Crystal  Space group  Method  Bulk modulus B_0 [GPa]  measured
Al12O17  P63/mmc  r²SCAN  169  -
Zn2NiB2F14  P-3, No. 147  r²SCAN+rVV10  28  -
GaRhTi6  P4/mmm, No. 123  r²SCAN  132  -
TcNi8Mg27O36  P4/mmm, No. 123  r²SCAN+U  176  -
In4SbAs3  P-43m  r²SCAN+rVV10  56  -
Mn2Lu2B7C  Pmc21, No. 26  r²SCAN  214  -
Sn9Pd6Zr5  Pnna, No. 52  r²SCAN  108  -
In7Sc6MgTe14  R-3, No. 148  r²SCAN+rVV10  39  -
Cu10Pt13Na10Cs2  C2/m, No. 12  r²SCAN  37  -
Pt5Si3  Pbam  r²SCAN  190  -
RhYO3  Pnma, No. 62  r²SCAN  206  -
T′-praseodymium cuprate  -  r²SCAN+U+rVV10  150  bulk modulus 160 GPa (powder, 300 K, X-ray diffraction under pressure)